DFT results

## KIrSe₂ in R3̄m
HSE06 results
formation energy from the elements: -0.82 eV/atom

## LaF₂I in R3̄m, -3% biaxial strain in the (0001) plane
PET-OMAD-S+D3(BJ) (machine-learned potential) results
volume per atom: 20.2 Å^3/atom

## BaSc4O7 in Pmn21, on the lattice of BaGa4O7
r2SCAN results
median ħω of optical transitions: 8.552 eV

## BaSrLaTaO₆ in Cm, +1.5% uniaxial strain along [001]
HSE06 results
remark: doubtful
hole eff. mass (directional harmonic avg.): 2.867 m₀

## SrCa₂As₂ in P3̄m1
LDA results
hole eff. mass (directional harmonic avg.): 0.499 m₀

## CsFe₂Sb₂ in I4/mmm
PBEsol results
net magnetization: 0.76 μ_B/atom

## Pd₃P₂O₈ in P1̄
MACE-MPA-0 (machine-learned potential) results
arithmetic mean of the Voigt and Reuss shear moduli: 22.45 GPa
E_VRH: 57.43 GPa
VRH Poisson's ratio: 0.279
longitudinal wave speed c_L in a polycrystal: 4.065 km s⁻¹
transverse sound velocity v_t of the polycrystalline aggregate: 2.250 km s⁻¹
Debye temperature from elastic constants: 304.9 K

## HfHgS₂ in R3̄m
r2SCAN results
volume per atom: 25.7 Å^3/atom

## SbN9 in R-3, at 1 GPa
rev-vdW-DF2 results
energy at which optical absorption first reaches 10 per micrometre: 3.268 eV
589 nm reflectivity: 19.99 %
real part of the complex refractive index at 589 nm: 2.618
extinction coefficient κ (λ = 589 nm): 0.000
real part of the complex refractive index at 193 nm: 1.019
extinction coefficient κ (λ = 193 nm): 2.045

## Mn₂GeCl₆ in C2/m
HISS results
computed E_g: 4.64 eV

## W₄BC in P2/c, -1.5% biaxial strain in the (100) plane
r2SCAN results
mean density of states in a window of roughly ±0.4 eV centred on E_F: 0.418 states/eV per atom
E_strained − E_unstrained: 9.607 meV per atom
half-trace of the in-plane stress tensor (compression negative): -7.849 GPa

## KIn₃I₄ in Cmmm
PBEsol results
computed E_g: 1.12 eV

## VTi₅C₆ in C2/m, +0.75% biaxial strain in the (100) plane
TM results
mean density of states in a window of roughly ±0.4 eV centred on E_F: 0.257 states/eV per atom

## K₂TeBrCl₅ in I4mm, +2.4% uniaxial strain along [100], other dimensions held
B3PW91 results
computed E_g: 3.46 eV

## PtRu8 in I4/mmm
GFN1-xTB (tight binding) results
volume per atom: 14.5 Å^3/atom

## Cd₂CoPtN in P4/mmm
HSEsol results
remark: without LO-TO splitting
top zone-centre optical mode: 957 cm-1

## FeCo₂Pt in P4/mmm
MACE-MPA-0 (machine-learned potential) results
second-order elastic constant C44: 129.2 GPa
VRH Poisson's ratio: 0.298
longitudinal wave speed c_L in a polycrystal: 5.198 km s⁻¹
transverse sound velocity v_t of the polycrystalline aggregate: 2.788 km s⁻¹
Debye temperature from elastic constants: 398.0 K

## GeTiO₃ in I4/m
PBEsol results
formation energy from the elements: -2.31 eV/atom

## C₃₀H₁₆N₉ in P1̄, at 1 GPa
r2SCAN+D3(BJ) results
volume per atom: 10.4 Å^3/atom
measured: C30H16N9 (P-1) at ambient pressure: volume = 11.43 Å³/atom (100 K, diffraction)

## CrB₃ in R3̄m, on the lattice of MoB3
HSEsol results
computed E_g: 0.00 eV

## GaAl₅P₅N in P3m1
PBEsol results
CBM effective mass: 0.26 m₀

## CaAuIn in Pnma, at 4 GPa
r2SCAN results
volume per atom: 22.7 Å^3/atom
measured: CaAuIn (Pnma) at ambient pressure: volume = 23.72 Å³/atom (diffraction)

## IrCo₄Ni₃ in P3m1
PBEsol results
formation energy from the elements: 0.06 eV/atom

## CsAlSe₂ in C2/c
HSE06 results
volume per atom: 35.6 Å^3/atom